Computed values

Experiment gives MnF2 (P42/mnm) a C33 of 162.8 GPa (rutile, single crystal, ultrasonic light diffraction), a C44 of 30.9 GPa (295 K, average of earlier room-temperature measurements) and a C66 of 67.7 GPa (rutile, single crystal, ultrasonic light diffraction). DFT-PBE predicts that rutile MnF2 [P42/mnm] has an elastic constant C33 of 150 GPa, an elastic constant C44 of 25.5 GPa and an elastic constant C66 of 61.4 GPa. revTPSS predicts that AlB2-type MgB2 has an elastic constant C33 of 266 GPa, an elastic constant C44 of 78.3 GPa and an elastic constant C66 of 187 GPa. In the lab, ZnTm (Pm-3m) shows a C44 of 52.2 GPa (300 K). vdW-DF2 gives cubic ZnTm [Pm-3m] an elastic constant C33 of 82.2 GPa, an elastic constant C44 of 35.2 GPa and an elastic constant C66 of 35.2 GPa. Experiment gives InTlSe2 (I4/mcm) a C33 of 83.54 GPa (single crystal, ultrasonic pulse-echo overlap), a C44 of 11.88 GPa (single crystal, ultrasonic pulse-echo overlap) and a C66 of 11.24 GPa (single crystal, ultrasonic pulse-echo overlap). hybrid DFT (HSE06) predicts that TlSe-type InTlSe2 has an elastic constant C33 of 77.3 GPa, an elastic constant C44 of 9.4 GPa and an elastic constant C66 of 9.8 GPa. revTPSS predicts that rock-salt CsH [Fm-3m] has an elastic constant C33 of 23.0 GPa, an elastic constant C44 of 5.4 GPa and an elastic constant C66 of 5.4 GPa. In the lab, FeF2 (P42/mnm) shows a C33 of 173.2 GPa (298 K). BEEF-vdW gives rutile-type FeF2 an elastic constant C33 of 140 GPa, an elastic constant C44 of 31.9 GPa and an elastic constant C66 of 66.0 GPa. Experimentally, ZnO (P63mc) has a C33 of 210.9 GPa (zincite, single crystal, 298 K), a C44 of 44 GPa (hexagonal) and a C66 of 44.29 GPa (wurtzite). rVV10 gives zincite (ZnO) an elastic constant C33 of 205 GPa, an elastic constant C44 of 35.4 GPa and an elastic constant C66 of 39.1 GPa. HSEsol gives monoclinic Ca4GdO10B3 [Cm] an elastic constant C33 of 174 GPa, an elastic constant C44 of 30.2 GPa and an elastic constant C66 of 54.1 GPa.